Computed values

| formula | symmetry | case | method | result | lab value |
|---|---|---|---|---|---|
| η2-AlCu | - | +1% biaxial strain parallel to (001) | r²SCAN | longest Al–X distance (X = first-shell neighbor) 3.066 Å; strain perpendicular to the (001) plane -0.691 % | - |
| WMoSeSTe2 | P3m1, no. 156 | uniaxially strained by +1.6% along [11-20], zero transverse strain | rev-vdW-DF2 | CBM effective mass 0.87 m₀ | - |
| Pb2SnTaO6 | P4/mmm, no. 123 | - | SevenNet-0 (machine-learned potential) | lowest ω_opt(Γ) (< 0 if imaginary) -96.69 cm-1 | - |
| LiFeF3 | Cmc21, no. 36 | +1.2% biaxial strain parallel to (001) | LDA | longest F–X distance (X = first-shell neighbor) 2.077 Å; strain perpendicular to the (001) plane -1.042 % | - |
| Hf3Ta2S6Se4 | P3m1, no. 156 | +1.2% biaxial strain parallel to (0001) | PBE+D3(BJ) | average volume per atom 21.7 Å3/atom | - |
| SrHgPI | Pmm2, no. 25 | lattice fixed to that of SrHgPBr | PBE | calculated minimum direct band gap 0.869 eV | - |
| aluminum trichloride | C2/m, no. 12 | - | PBE+D3(BJ) | CBM effective mass 1.10 m₀ | - |
| Tl2ClBr | Fd-3m | - | PET-OMAD-S (machine-learned potential) | K0 22 GPa | - |
| Si4GeC3 | P-43m, no. 215 | - | r²SCAN | average volume per atom 12.7 Å3/atom | - |
| AgAl4 | P-6m2, no. 187 | -2% biaxial strain parallel to (11-20) | PET-MAD-S 1.6 (machine-learned potential) | E(ε) − E(0) 5.209 meV atom⁻¹; average in-plane normal stress (+ tensile, − compressive) -2.456 GPa | - |
| 3C-aluminium nitride | - | -1% axial strain in the [001] direction | RPBE | average volume per atom 10.7 Å3/atom | unstrained AlN (P63mc): volume 10.43 Å³/atom (diffraction) |
| ordered Ga0.25Al0.75N | P-4m2, no. 115 | at 15 gigapascals | PBEsol | volumetric change -6.399 % | - |